r²SCAN+D3(BJ) run on Ag1 Cu1 Hg1 I4 (space group I-4, no. 82) finished: mh* (harmonic average over directions) = 0.567 mₑ, maximum zone-centre phonon frequency ω_max of the modelled cell = 147.3 cm-1, energy relative to the composition-weighted average of Ag2HgI4 and Cu2HgI4 in their I-42m forms = -1.973 meV per atom
rev-vdW-DF2 run on 2H-tin disulfide finished: volume = 23 Å³ per atom
rev-vdW-DF2 run on Cu3 Mg3 S4 Te2 (space group P3m1, no. 156), at 1 GPa finished: density of states N(E) averaged over approximately EF ± 0.4 eV = 0.579 states/eV per atom
PET-OMat-S (machine-learned potential) run on Cd3 Rh4 Ti1 (space group P4/mmm, no. 123) finished: ΔHf = -0.3 eV atom⁻¹
hybrid DFT (HSE06) run on Cr1 Mo3 Ti2 (space group R-3m, no. 166) finished: computed band gap = 0.0 eV
HISS run on Hf1 Mn1 N2 (space group P3m1, no. 156), on the lattice of ZnHfN2 finished: maximum site-projected spin moment = 4.091 μ_B
hybrid DFT (HSE06) run on Mg3Nb2O8 (space group R-3m) finished: computed band gap = 6.2 eV
PBEsol0 run on Ge1 O4 Si1 (space group Cmmm, no. 65), +3% shear strain between [001] and [100] finished: computed band gap = 5.9 eV
r²SCAN+rVV10 run on O2 Pb1 Ti2 (space group I4/mmm, no. 139) finished: density of states N(E) averaged over approximately EF ± 0.4 eV = 0.625 states/eV per atom, spin polarisation near the Fermi level = 68.04 %, maximum site-projected spin moment = 0.546 μ_B
PET-OMat-S (machine-learned potential) run on Al3 Mg2 Ni1 (space group P63/mmc, no. 194) (remark: without LO-TO splitting) finished: highest-frequency Γ mode without LO–TO splitting = 452 cm-1
DFT (LDA) run on SnZrCl6 (space group R-3), +1.6% uniaxial strain along [0001] (remark: without LO-TO splitting) finished: highest-frequency Γ mode without LO–TO splitting = 330 cm-1
DFT (r2SCAN) run on L12 TiAl3 (space group Pm-3m) finished: volume = 15 Å³ per atom
hybrid DFT (HSE06) run on Al1 In1 P2 (space group P3m1, no. 156), -2.25% uniaxial strain along [0001] finished: computed band gap = 2.3 eV [experimental value: Al0.5In0.5P (alloy, F-43m): smallest direct gap = 2.69 eV (film, 5 K)]
DFT (r2SCAN) run on ScTaN2O (space group Ima2) finished: mh* (harmonic average over directions) = 0.416 mₑ
DFT (PBEsol) run on Nb5 W1 (space group C2/m, no. 12) finished: volume = 17 Å³ per atom
DFT (PBEsol) run on Be1 Cd1 Se1 Te3 Zn2 (space group Pm, no. 6) finished: lowest optical phonon frequency at Γ (imaginary shown as negative) = 35.36 cm-1